Computed values

[r²SCAN] niobium vanadium carbide (Nb2V2C3) (C2/m, monoclinic), dilute solid solution of germanium: Ge solution energy E_sol = 3.19 eV, dissolution energy of germanium at saturation = 4.12 eV, ΔV_rel(Ge) = 10.1 Å3
[r²SCAN, against HSE06's band edges] alpha-MoCs2O4, H_i defect: donor transition level below the conduction band minimum = 1.65 eV, depth ΔE of the deepest defect level from the closer of Ec and Ev = 1.65 eV, acceptor energy level EA measured from the top of the valence band = 4.53 eV, H⁺ interstitial formation energy at the top of the valence band (chemical potential from H2 gas) = -2.46 eV
[r²SCAN] magnesium hafnium sulfide (Mg2HfS4) (Cmmm, orthorhombic), no spin: ΔEf = -1.72 eV per atom
[r²SCAN] Pd5Ga2Si (Pbam): ΔEf = -0.63 eV per atom
[r²SCAN] Ti64Ni intermetallic (P-6m2, hexagonal), no spin: ΔEf = 0.04 eV per atom
[evGW0 from r²SCAN] cesium magnesium chloride (Cs3Mg2Cl7) (I4/mmm, tetragonal): lowest direct quasiparticle bandgap at the evGW₀ level = 8.48 eV
[r²SCAN] yttrium niobium tungsten oxide (Y36NbW5O72) (P-1, triclinic) (remark: the magnetic order is undecided): max. atomic moment = 0.04 μ_B, saturation magnetisation μ_0M_s = 0.01 T, magnitude of the spin polarisation of the Fermi-level density of states = 65 %
[r²SCAN] niobium tungsten silicide (Nb4WSi3) (I4/mcm, tetragonal), (310) surface: surface energy = 2.64 J/m^2
[r²SCAN] tungsten manganese boride (W5MnB18) (P3m1, trigonal): cell volume per atom = 9.0 A^3/atom
[an estimate of Ce³⁺'s light (r²SCAN+U ΔSCF and a learned potential's force constants)] strontium hafnium oxide (Sr2Hf3O8) (C2/m, monoclinic): predicted Stokes shift ΔS of the Ce³⁺ activator = 0.50 eV, estimated spectral width of each of the two luminescence bands of trivalent cerium at 300 K = 294 meV
[r²SCAN+U] copper vanadium oxide (CuV2O6) (P-1, triclinic): ρ = 3.96 g/cm3, ΔE vs. competing phases = -3 meV atom⁻¹
[r²SCAN] Tb2Cd7 intermetallic (P-3m1, trigonal), (0001) surface (remark: on (0001), O next to Tb, H to Cd and Tb): r²SCAN barrier height ΔE‡ for dissociating adsorbed H2O = 0.91 eV, r²SCAN barrier height Eb for dissociative chemisorption of gaseous H2O = 0.64 eV, r2SCAN saddle-point energy for H2O dissociation = 0.637 eV
[HSE06] copper vanadium sulfide (Cu3VS4) (P-43m, cubic): cell volume per atom = 20.3 A^3/atom [expt.: volume 19.59 Å³/atom (diffraction)]
[r²SCAN] LiMnHfSe4 (Imma): ΔEf = -1.23 eV per atom
[r²SCAN] Gd4Si2O7Se3 (I41/amd, tetragonal): ρ = 6.83 g/cm3, ΔE vs. competing phases = 0 meV atom⁻¹, atomization energy per atom = 6.36 eV per atom
[r²SCAN] Mn24Al5 (I-43m): incompressibility = 75 GPa
[r²SCAN] Ba3Ti3O8 (C2/m), element: H: average binding energy per H atom in the voids = 1.34 eV, volume expansion upon H insertion = -0.8 %
[r²SCAN+U] FeTiO3 (Cc), (010) surface: energy of adsorption Ead of H bound to an anion = -0.21 eV
[HSE06] BaSnAs2O8 (C2/m, monoclinic): n-type Fermi surface complexity factor Nv*K* from HSE06 = 1, effective mass m* of electrons along the axis of smallest mass from the HSE06 hybrid functional = 0.37 mₑ, largest principal electron effective mass (HSE06) = 0.56 mₑ, smallest HSE06 direct gap between the first and second conduction bands near the band edge = 2.45 eV, assured Fermi surface complexity factor for electrons from HSE06 = 1, assured conduction-band density of states effective mass at the HSE06 level = 0.47 mₑ
[r²SCAN+U] NiCeTeO6 (P42nm, tetragonal): ρ = 6.17 g/cm3, ΔE vs. competing phases = 75 meV atom⁻¹
[r²SCAN+D4] SbAs2TeSe2 (0001) (P-3m1, trigonal): surface energy = 0.14 J/m^2
[GGA-PBEsol] spinel Rh2CdO4: shear modulus of elasticity = 42 GPa, Young's modulus of elasticity = 117 GPa
[r²SCAN+rVV10] cesium calcium chloride (Cs2CaCl4) (I4/mmm, tetragonal): ρ = 3.05 g/cm3, ΔE vs. competing phases = 7 meV atom⁻¹, atomization energy per atom = 3.87 eV per atom
[RPBE] cesium molybdenum telluride (CsMo6Te7) (R-3, rhombohedral), (11-20) surface: work function = 4.47 eV